Simulation summary

G₀W₀@r2SCAN run on P₄O₆S₄ in I4̄c2, start: r²SCAN finished: smallest direct energy gap from single-shot GW with r²SCAN orbitals and eigenvalues = 6.88 eV, energy difference between the lowest direct and fundamental quasiparticle gaps (G₀W₀, r²SCAN starting point) = 0.00 eV
G₀W₀@r2SCAN run on ottemannite (ditin trisulfide) in Pnma, start: r²SCAN finished: smallest direct energy gap from single-shot GW with r²SCAN orbitals and eigenvalues = 1.85 eV, energy difference between the lowest direct and fundamental quasiparticle gaps (G₀W₀, r²SCAN starting point) = 0.11 eV
G₀W₀@r2SCAN run on AcTaO₄ in Cmc2₁ finished: smallest direct energy gap from single-shot GW with r²SCAN orbitals and eigenvalues = 5.36 eV, energy difference between the lowest direct and fundamental quasiparticle gaps (G₀W₀, r²SCAN starting point) = 0.10 eV
G₀W₀@r2SCAN run on CsBrF in I4/mmm finished: smallest direct energy gap from single-shot GW with r²SCAN orbitals and eigenvalues = 5.77 eV, energy difference between the lowest direct and fundamental quasiparticle gaps (G₀W₀, r²SCAN starting point) = 0.07 eV
G₀W₀@r2SCAN run on ordered K₀.₅Na₀.₅AsTe₂ in P1 finished: smallest direct energy gap from single-shot GW with r²SCAN orbitals and eigenvalues = 1.97 eV, energy difference between the lowest direct and fundamental quasiparticle gaps (G₀W₀, r²SCAN starting point) = 0.38 eV
G₀W₀@r2SCAN run on Ca₃AsP in R3̄, start: r²SCAN finished: smallest direct energy gap from single-shot GW with r²SCAN orbitals and eigenvalues = 2.39 eV, energy difference between the lowest direct and fundamental quasiparticle gaps (G₀W₀, r²SCAN starting point) = 0.00 eV
G₀W₀@r2SCAN run on Ca₃N₂ (tricalcium dinitride) in Pbcn finished: smallest direct energy gap from single-shot GW with r²SCAN orbitals and eigenvalues = 2.42 eV, energy difference between the lowest direct and fundamental quasiparticle gaps (G₀W₀, r²SCAN starting point) = 0.02 eV; vs experiment: Ca3N2 (α, anti-bixbyite, Ia-3): band gap = 1.55 eV
G₀W₀@r2SCAN run on PdBrCl in P2₁ finished: smallest direct energy gap from single-shot GW with r²SCAN orbitals and eigenvalues = 2.03 eV, energy difference between the lowest direct and fundamental quasiparticle gaps (G₀W₀, r²SCAN starting point) = 0.34 eV
G₀W₀@r2SCAN run on SnI2 in Pmmn, start: r²SCAN finished: smallest direct energy gap from single-shot GW with r²SCAN orbitals and eigenvalues = 2.36 eV, energy difference between the lowest direct and fundamental quasiparticle gaps (G₀W₀, r²SCAN starting point) = 0.16 eV; vs experiment: SnI2 (layered 2H-PbI2 type (1T) monolayer, P-3m1): band gap = 2.94 eV (monolayer, film, scanning tunnelling spectroscopy)
G₀W₀@r2SCAN run on Y₃PS₃ in Pm3̄m finished: smallest direct energy gap from single-shot GW with r²SCAN orbitals and eigenvalues = 1.51 eV, energy difference between the lowest direct and fundamental quasiparticle gaps (G₀W₀, r²SCAN starting point) = 0.12 eV
G₀W₀@r2SCAN run on RaSrAs₂ in P6̄2m, start: r²SCAN finished: smallest direct energy gap from single-shot GW with r²SCAN orbitals and eigenvalues = 1.35 eV, energy difference between the lowest direct and fundamental quasiparticle gaps (G₀W₀, r²SCAN starting point) = 0.18 eV
G₀W₀@r2SCAN run on La₂GeI₂ in R3̄m, start: r²SCAN finished: smallest direct energy gap from single-shot GW with r²SCAN orbitals and eigenvalues = 0.78 eV, energy difference between the lowest direct and fundamental quasiparticle gaps (G₀W₀, r²SCAN starting point) = 0.05 eV
G₀W₀@r2SCAN run on ZnIn₂Te₄ (zinc indium telluride) in I4̄2m, start: r²SCAN finished: smallest direct energy gap from single-shot GW with r²SCAN orbitals and eigenvalues = 1.68 eV, energy difference between the lowest direct and fundamental quasiparticle gaps (G₀W₀, r²SCAN starting point) = 0.00 eV; vs experiment: ZnIn2Te4 (phase not stated): smallest direct gap = 1.87 eV (300 K, unpolarized reflection)
G₀W₀@r2SCAN run on LiBe₃GaS₅ in P1, start: r²SCAN finished: smallest direct energy gap from single-shot GW with r²SCAN orbitals and eigenvalues = 5.42 eV, energy difference between the lowest direct and fundamental quasiparticle gaps (G₀W₀, r²SCAN starting point) = 0.50 eV
G₀W₀@r2SCAN run on RhPS in R3 finished: smallest direct energy gap from single-shot GW with r²SCAN orbitals and eigenvalues = 2.42 eV, energy difference between the lowest direct and fundamental quasiparticle gaps (G₀W₀, r²SCAN starting point) = 0.26 eV
G₀W₀@r2SCAN run on RbGeH₃ (rubidium germyl) in R3m finished: smallest direct energy gap from single-shot GW with r²SCAN orbitals and eigenvalues = 5.15 eV, energy difference between the lowest direct and fundamental quasiparticle gaps (G₀W₀, r²SCAN starting point) = 0.00 eV